Within PET-OMat-S (machine-learned potential), SnNi4V4Si3 in P-43m, no. 215 is found to have a Hill shear modulus of 73.72 GPa, a Young's modulus (Voigt–Reuss–Hill average) of 190.6 GPa, a C11 of 240.6 GPa, a C12 of 109.6 GPa, a C44 of 79.76 GPa and a ν_VRH of 0.293. sphalerite-type ZnTe was studied in PET-MAD-S 1.6+D3(BJ) (machine-learned potential), where its Hill shear modulus equals 24.40 GPa, its Young's modulus (Voigt–Reuss–Hill average) equals 62.98 GPa, its C11 equals 70.84 GPa, its C12 equals 39.66 GPa and its C44 equals 32.96 GPa. When ZnTe (F-43m) is measured, the shear modulus is 23 GPa (polycrystal, 298 K), the Young's modulus is 61.1 GPa, the C11 is 71.3 GPa (300 K), the C12 is 40.8 GPa (zincblende, 298 K) and the C44 is 31.3 GPa (B3, single crystal, 295 K). tetragonal rutile SnO2 was studied in DFT-r2SCAN, where its Hill shear modulus equals 98.18 GPa, its Young's modulus (Voigt–Reuss–Hill average) equals 254.4 GPa, its C11 equals 254.0 GPa, its C12 equals 174.6 GPa and its C13 equals 151.9 GPa. As measured, SnO2 (P42/mnm) has a shear modulus of 98 GPa (polycrystal, ultrasonic), a Young's modulus of 262 GPa (single crystal, Voigt-Reuss-Hill average of ultrasonic elastic constants), a C11 of 261.7 GPa (single crystal), a C12 of 177.2 GPa (single crystal) and a C13 of 155.5 GPa (cassiterite (rutile structure), 298 K). Within PET-OMAD-S (machine-learned potential), AgCu in P4/mmm is found to have a Hill shear modulus of 41.90 GPa, a Young's modulus (Voigt–Reuss–Hill average) of 113.6 GPa, a C11 of 196.8 GPa, a C12 of 85.46 GPa, a C13 of 118.9 GPa and a C33 of 142.9 GPa. AlGaAsSb in R3m, no. 160 was studied in PET-OMat-S (machine-learned potential), where its Hill shear modulus equals 32.48 GPa, its Young's modulus (Voigt–Reuss–Hill average) equals 81.40 GPa, its C11 equals 105.6 GPa, its C12 equals 33.53 GPa, its C13 equals 26.66 GPa and its C33 equals 110.0 GPa. Within GFN1-xTB (tight binding), rock-salt AlAs in Fm-3m is found to have a Hill shear modulus of 37.35 GPa, a Young's modulus (Voigt–Reuss–Hill average) of 98.60 GPa, a C11 of 210.1 GPa, a C12 of 31.99 GPa, a C44 of 18.98 GPa and a ν_VRH of 0.320. In the lab, AlAs (F-43m) shows a shear modulus of 42.4 GPa and a Young's modulus of 116 GPa. In the lab, AlAs (zincblende, F-43m) shows a Poisson's ratio of 0.26. ZnCdTe2 in I-42d, no. 122 was studied in PET-MAD-S 1.6 (machine-learned potential), where its Hill shear modulus equals 17.71 GPa, its Young's modulus (Voigt–Reuss–Hill average) equals 46.63 GPa, its energy relative to the P3m1 phase equals -22.88 meV per atom, its ν_VRH equals 0.316, its longitudinal sound speed in the polycrystalline material equals 3.408 km/s and its polycrystalline transverse sound velocity equals 1.767 km/s. Within MACE-MPA-0 (machine-learned potential), Sr2SnTiO6 in P4/mmm is found to have a Hill shear modulus of 92.81 GPa, a Young's modulus (Voigt–Reuss–Hill average) of 232.0 GPa, a C11 of 281.4 GPa, a C12 of 101.2 GPa, a C13 of 86.37 GPa and a C33 of 281.3 GPa. AgNi in R-3m, no. 166 was studied in EAM (force field), where its Hill shear modulus equals 37.02 GPa, its Young's modulus (Voigt–Reuss–Hill average) equals 101.2 GPa, its C11 equals 189.7 GPa, its C12 equals 100.7 GPa, its C13 equals 90.72 GPa and its C33 equals 200.2 GPa. Within MACE-MPA-0 (machine-learned potential), CuO in P6_3mc, no. 186 (remark: doubtful: it relaxed to a cell whose proportions differ from the given one's by over 8%) is found to have a Hill shear modulus of 9.82 GPa, a Young's modulus (Voigt–Reuss–Hill average) of 28.76 GPa, a C11 of 151.7 GPa, a C12 of 145.6 GPa, a C13 of 110.5 GPa and a C33 of 161.0 GPa. In the lab, CuO (C2/c) shows a shear modulus of 47 GPa (polycrystal, measured elastic data extrapolated to full density) and a Young's modulus of 125 GPa (polycrystal, measured elastic data extrapolated to full density). ZnMgSe2 in R3m, no. 160 was studied in PET-OMAD-S+D3(BJ) (machine-learned potential), where its Hill shear modulus equals 18.49 GPa, its Young's modulus (Voigt–Reuss–Hill average) equals 50.07 GPa, its C11 equals 87.37 GPa, its C12 equals 43.87 GPa, its C13 equals 38.90 GPa and its C33 equals 97.67 GPa. Cd4SeSTe2 in Pm was studied in DFT-PBEsol, where its Hill shear modulus equals 13.81 GPa, its Young's modulus (Voigt–Reuss–Hill average) equals 37.75 GPa, its ν_VRH equals 0.366, its longitudinal sound speed in the polycrystalline material equals 3.418 km/s, its polycrystalline transverse sound velocity equals 1.570 km/s and its Debye temperature from elastic constants equals 169.1 K. Within PET-MAD-S 1.6+D3(BJ) (machine-learned potential), YKS2 in R-3m, no. 166 is found to have a Hill shear modulus of 32.74 GPa, a Young's modulus (Voigt–Reuss–Hill average) of 80.11 GPa, a C11 of 101.0 GPa, a C12 of 23.82 GPa, a C13 of 26.85 GPa and a C33 of 79.52 GPa. Al5Ni2 in P6_3/mmc, no. 194 was studied in EAM (force field) (remark: doubtful: it relaxed to a cell whose proportions differ from the given one's by over 8%), where its Hill shear modulus equals 24.49 GPa, its Young's modulus (Voigt–Reuss–Hill average) equals 67.11 GPa, its C11 equals 117.0 GPa, its C12 equals 68.62 GPa, its C13 equals 72.18 GPa and its C33 equals 115.5 GPa. Bi2NiZn in P-3m1, no. 164 was studied in MACE-MPA-0 (machine-learned potential), where its Hill shear modulus equals 27.81 GPa, its Young's modulus (Voigt–Reuss–Hill average) equals 72.59 GPa, its C11 equals 95.64 GPa, its C12 equals 43.78 GPa, its C13 equals 45.30 GPa and its C33 equals 99.46 GPa. cubic CsCdCl3 in Pm-3m was studied in PET-OMAD-S (machine-learned potential), where its Hill shear modulus equals 16.30 GPa, its Young's modulus (Voigt–Reuss–Hill average) equals 42.03 GPa, its C11 equals 63.18 GPa, its C12 equals 18.31 GPa, its C44 equals 13.13 GPa and its ν_VRH equals 0.289. WMo2S9 in P-3m1, no. 164 was studied in PET-MAD-S 1.6 (machine-learned potential), where its Hill shear modulus equals 31.83 GPa, its Young's modulus (Voigt–Reuss–Hill average) equals 86.72 GPa, its C11 equals 147.1 GPa, its C12 equals 72.61 GPa, its C13 equals 95.29 GPa and its C33 equals 123.8 GPa. Within PET-OMat-S (machine-learned potential), Al3Cu in P4/mmm, no. 123 is found to have a Hill shear modulus of 28.29 GPa, a Young's modulus (Voigt–Reuss–Hill average) of 76.89 GPa, an energy relative to the C2/m phase of -37.08 meV per atom, a ν_VRH of 0.359, a longitudinal sound speed in the polycrystalline material of 5.649 km/s and a polycrystalline transverse sound velocity of 2.648 km/s. SiSn in P-6m2 was studied in DFT-PBEsol, where its Hill shear modulus equals 36.74 GPa, its Young's modulus (Voigt–Reuss–Hill average) equals 91.93 GPa, its C11 equals 118.2 GPa, its C12 equals 37.93 GPa, its C13 equals 25.83 GPa and its C33 equals 138.4 GPa. Within DFT-r2SCAN, AlSc3N4 in R-3m, no. 166 is found to have a Hill shear modulus of 157.9 GPa, a Young's modulus (Voigt–Reuss–Hill average) of 383.4 GPa, a C11 of 446.4 GPa, a C12 of 126.7 GPa and a C13 of 93.85 GPa. Within PET-OMat-S (machine-learned potential), TaNbC2 in P-6m2 is found to have a Hill shear modulus of 57.10 GPa and a Young's modulus (Voigt–Reuss–Hill average) of 158.1 GPa. Within PET-OMat-S (machine-learned potential), MgMnF4 in Cmmm is found to have a Hill shear modulus of 27.08 GPa, a Young's modulus (Voigt–Reuss–Hill average) of 73.57 GPa, a ν_VRH of 0.358, a longitudinal sound speed in the polycrystalline material of 5.992 km/s, a polycrystalline transverse sound velocity of 2.816 km/s and a Debye temperature from elastic constants of 405.7 K. Zn2CdTe3 in P3m1, no. 156 was studied in Stillinger-Weber (force field), where its Hill shear modulus equals 20.58 GPa, its Young's modulus (Voigt–Reuss–Hill average) equals 54.26 GPa, its C11 equals 84.87 GPa, its C12 equals 37.83 GPa, its C13 equals 32.15 GPa and its C33 equals 75.58 GPa. Within PET-OMAD-S (machine-learned potential), CaMgSi in P4/nmm (on the lattice of BaMgSi) is found to have a Hill shear modulus of 20.66 GPa, a Young's modulus (Voigt–Reuss–Hill average) of 45.65 GPa, a C11 of 59.81 GPa, a C12 of -2.95 GPa, a C13 of 8.03 GPa and a C33 of 31.12 GPa. Si15C in Amm2 was studied in GFN1-xTB (tight binding), where its Hill shear modulus equals 47.79 GPa and its Young's modulus (Voigt–Reuss–Hill average) equals 121.7 GPa. TiSiC2 in P3m1, no. 156 was studied in PET-OMat-S (machine-learned potential), where its Hill shear modulus equals 64.47 GPa, its Young's modulus (Voigt–Reuss–Hill average) equals 172.2 GPa, its C11 equals 320.1 GPa, its C12 equals 105.8 GPa, its C13 equals 88.73 GPa and its C33 equals 361.7 GPa. Within PBE+D3(BJ), NiTe2 in Pa-3 is found to have a Hill shear modulus of 37.19 GPa, a Young's modulus (Voigt–Reuss–Hill average) of 97.98 GPa, a C11 of 144.2 GPa, a C12 of 61.86 GPa, a C44 of 34.77 GPa and a ν_VRH of 0.317. Within PET-OMat-S (machine-learned potential), Au3Pd in Pm-3m, no. 221 (same cell size and shape as NiAu3) is found to have a Hill shear modulus of 35.91 GPa, a Young's modulus (Voigt–Reuss–Hill average) of 101.8 GPa, a C11 of 228.5 GPa, a C12 of 192.5 GPa, a C44 of 56.85 GPa and a ν_VRH of 0.417. Within SevenNet-0 (machine-learned potential), Ni9Pt2Fe in Cmmm, no. 65 is found to have a Hill shear modulus of 54.57 GPa and a Young's modulus (Voigt–Reuss–Hill average) of 150.6 GPa. In2PAs in Ima2, no. 46 was studied in PET-OMAD-S (machine-learned potential), where its Hill shear modulus equals 28.16 GPa, its Young's modulus (Voigt–Reuss–Hill average) equals 72.88 GPa, its maximum phonon frequency at Γ (simulation cell) equals 311.7 cm^-1, its energy per atom referenced to the R3m atomic arrangement equals -0.785 meV per atom, its ν_VRH equals 0.294 and its calculated Vickers hardness (empirical relation) equals 4.253 GPa. SnZnPAs in Pmm2, no. 25 was studied in PET-OMat-S (machine-learned potential), where its Hill shear modulus equals 34.29 GPa, its Young's modulus (Voigt–Reuss–Hill average) equals 86.06 GPa, its ν_VRH equals 0.255, its longitudinal sound speed in the polycrystalline material equals 4.627 km/s, its polycrystalline transverse sound velocity equals 2.653 km/s and its Debye temperature from elastic constants equals 301.2 K. Pd3Co5Si8 in Cm was studied in MACE-MPA-0 (machine-learned potential), where its Hill shear modulus equals 69.96 GPa and its Young's modulus (Voigt–Reuss–Hill average) equals 184.7 GPa.